Simulation summary

## InLa2Rh2 [P4/mbm]
r2SCAN results
remark: metallic, and in good metals electrons carry most of the heat
electronic thermal conductivity LσT at room temperature (Wiedemann–Franz): 5.5 W/m·K
Pugh ratio (K/G): 3.27
compressional wave velocity: 3.77 km/s
transverse acoustic velocity: 1.76 km/s
mean acoustic wave velocity: 1.98 km/s
Debye characteristic temperature: 206 K
lower limit of lattice thermal conductivity: 0.50 W/m·K

## CaCoRuSi2 [I-4m2]
r2SCAN results
remark: metallic, and in good metals electrons carry most of the heat
electronic thermal conductivity LσT at room temperature (Wiedemann–Franz): 30 W/m·K
Pugh ratio (K/G): 1.60
compressional wave velocity: 6.45 km/s
transverse acoustic velocity: 3.77 km/s
mean acoustic wave velocity: 4.18 km/s
Debye characteristic temperature: 495 K
lower limit of lattice thermal conductivity: 1.2 W/m·K

## N2ScZr2 [Immm]
r2SCAN results
remark: metallic, and in good metals electrons carry most of the heat
electronic thermal conductivity LσT at room temperature (Wiedemann–Franz): 18 W/m·K
Pugh ratio (K/G): 1.65
compressional wave velocity: 7.10 km/s
transverse acoustic velocity: 4.11 km/s
mean acoustic wave velocity: 4.56 km/s
Debye characteristic temperature: 557 K
lower limit of lattice thermal conductivity: 1.4 W/m·K

## NbW5 [Cmmm]
r2SCAN results
remark: metallic, and in good metals electrons carry most of the heat
electronic thermal conductivity LσT at room temperature (Wiedemann–Franz): 150 W/m·K
Pugh ratio (K/G): 2.12
compressional wave velocity: 5.26 km/s
transverse acoustic velocity: 2.83 km/s
mean acoustic wave velocity: 3.16 km/s
Debye characteristic temperature: 372 K
lower limit of lattice thermal conductivity: 0.95 W/m·K

## B3Ru7 [P63mc]
r2SCAN results
remark: metallic, and in good metals electrons carry most of the heat
electronic thermal conductivity LσT at room temperature (Wiedemann–Franz): 5.3 W/m·K
Pugh ratio (K/G): 2.70
compressional wave velocity: 6.57 km/s
transverse acoustic velocity: 3.27 km/s
mean acoustic wave velocity: 3.67 km/s
Debye characteristic temperature: 486 K
lower limit of lattice thermal conductivity: 1.4 W/m·K
experimental value: Debye temperature 470.2 K (polycrystal, calorimetric, T^3 term of low-temperature specific heat)

## C4Ta3Ti [Pm-3m]
r2SCAN results
remark: metallic, and in good metals electrons carry most of the heat
electronic thermal conductivity LσT at room temperature (Wiedemann–Franz): 46 W/m·K
Pugh ratio (K/G): 1.39
compressional wave velocity: 7.22 km/s
transverse acoustic velocity: 4.38 km/s
mean acoustic wave velocity: 4.84 km/s
Debye characteristic temperature: 650 K
lower limit of lattice thermal conductivity: 1.8 W/m·K

## PdAgSn4 [P4/mmm]
r2SCAN results
remark: metallic, and in good metals electrons carry most of the heat
electronic thermal conductivity LσT at room temperature (Wiedemann–Franz): 41 W/m·K
Pugh ratio (K/G): 6.19
compressional wave velocity: 3.35 km/s
transverse acoustic velocity: 1.22 km/s
mean acoustic wave velocity: 1.39 km/s
Debye characteristic temperature: 143 K
lower limit of lattice thermal conductivity: 0.39 W/m·K

## Ti2TaNbC4 [P2/m]
r2SCAN results
remark: metallic, and in good metals electrons carry most of the heat
electronic thermal conductivity LσT at room temperature (Wiedemann–Franz): 41 W/m·K
Pugh ratio (K/G): 1.35
compressional wave velocity: 8.46 km/s
transverse acoustic velocity: 5.16 km/s
mean acoustic wave velocity: 5.70 km/s
Debye characteristic temperature: 771 K
lower limit of lattice thermal conductivity: 2.2 W/m·K